Calculated properties

Compound & Space group & Functional & Volume per atom [Å³/atom] & measured \\
\hline
A-type Eu$_2$O$_3$ & #164 & PET-OMat-S (machine-learned potential) & 14.9 & Eu2O3 (Ia-3): volume 16.05 Å³/atom (diffraction) \\